Benchmark for NH4CuPO4·H2O (Pmn21)

Volume
- calculated, r2SCAN+U+rVV10: 8.26 Å³/atom
- calculated, r2SCAN+rVV10: 8.26 Å³/atom
- expt.: 8.38 Å³/atom (diffraction)